DFT-r2SCAN gives AlCo3Mn2 (P-3m1, No. 164) (remark: the magnetic order is undecided) a net magnetic moment μ of 1.34 μ_B/atom.
DFT-r2SCAN predicts that PtFe8 (I4/mmm, No. 139) has a net magnetic moment μ of 2.49 μ_B/atom.
r2SCAN+rVV10 predicts that Ag2SiS3 (P21/c, No. 14) has a net magnetic moment μ of 0.00 μ_B/atom.
DFT-r2SCAN predicts that skutterudite NiP3 has a net magnetic moment μ of 0.00 μ_B/atom.
DFT-HSE06 predicts that InPS4 (I-4) has a net magnetic moment μ of 0.00 μ_B/atom.
DFT-r2SCAN gives Cd2Ag4Gd3 (Amm2, No. 38) (remark: the magnetic order is undecided) a net magnetic moment μ of 0.00 μ_B/atom.
r2SCAN+U predicts that MoLaO3 (Pnma, No. 62) has a net magnetic moment μ of 0.00 μ_B/atom.
DFT-r2SCAN gives Cr2Rh3 (I4/mmm) a net magnetic moment μ of 0.00 μ_B/atom.
DFT-HSE06 gives GaHg2CuS4 (I-4, No. 82) a net magnetic moment μ of 0.00 μ_B/atom.
DFT-r2SCAN gives RuNd3O7 (Amm2, No. 38) (remark: 4f moments left out) a net magnetic moment μ of 0.00 μ_B/atom.
DFT-PBEsol gives FeBaO3 (Pm-3m, No. 221) a net magnetic moment μ of 0.71 μ_B/atom. In the lab, it shows a saturation moment per atom of 0.7 μB (cubic perovskite, powder, in a saturating field, magnetisation).
r2SCAN+U gives alpha-V2O5 (Pmmn) a net magnetic moment μ of 0.00 μ_B/atom.
DFT-r2SCAN predicts that ZrNa2TeO6 (R-3, No. 148) has a net magnetic moment μ of 0.00 μ_B/atom.
r2SCAN+U gives RhNi3Li2O8 (C2/m, No. 12) a net magnetic moment μ of 0.00 μ_B/atom.
DFT-r2SCAN predicts that Ta4ZnB (P4/mcc) has a net magnetic moment μ of 0.00 μ_B/atom.
DFT-r2SCAN predicts that SrB4O7 (Pmn21, No. 31) has a net magnetic moment μ of 0.00 μ_B/atom.
r2SCAN+rVV10 gives HgAgTlSe3 (Cm, No. 8) a net magnetic moment μ of 0.00 μ_B/atom.
r2SCAN+rVV10 predicts that ZnLiNaTe2 (P3m1, No. 156) has a net magnetic moment μ of 0.00 μ_B/atom.
r2SCAN+rVV10 gives ordered MgTe0.25Se0.75 (I-42m, No. 121) a net magnetic moment μ of 0.00 μ_B/atom.
r2SCAN+rVV10 gives ZrS2Br2 (C2/m, No. 12) a net magnetic moment μ of 0.00 μ_B/atom.
DFT-r2SCAN predicts that Sr2CaP4 (Fdd2) has a net magnetic moment μ of 0.00 μ_B/atom.
DFT-HSE06 predicts that TiCrLiO4 (Imma, No. 74) has a net magnetic moment μ of 0.00 μ_B/atom.
DFT-r2SCAN predicts that Al2Mn2HoC (P4/mmm, No. 123) (remark: 4f moments left out) has a net magnetic moment μ of 0.00 μ_B/atom.
DFT-r2SCAN gives B2 CdSc a net magnetic moment μ of 0.00 μ_B/atom.
DFT-PBEsol gives FeSm2Ge4 (Amm2, No. 38) (remark: 4f moments left out; the magnetic order is undecided) a net magnetic moment μ of 0.00 μ_B/atom.
DFT-r2SCAN gives InRh2Si (Pmmn, No. 59) a net magnetic moment μ of 0.00 μ_B/atom.
DFT-r2SCAN predicts that IrTaSi (Pnma, No. 62) has a net magnetic moment μ of 0.00 μ_B/atom.
DFT-r2SCAN gives WVHf (Cmcm, No. 63) a net magnetic moment μ of 0.00 μ_B/atom.
DFT-r2SCAN gives Pt3Cr3Ti2 (Pmmm, No. 47) a net magnetic moment μ of 0.29 μ_B/atom.
DFT-r2SCAN predicts that CrAlSbO6 (P-421m, No. 113) (remark: the magnetic order is undecided) has a net magnetic moment μ of 0.22 μ_B/atom.
DFT-r2SCAN gives Pd2SrGe2 (I4/mmm, No. 139) a net magnetic moment μ of 0.00 μ_B/atom.
DFT-r2SCAN predicts that ZrTm3 (P21/m, No. 11) (remark: 4f moments left out; the magnetic order is undecided) has a net magnetic moment μ of 0.00 μ_B/atom.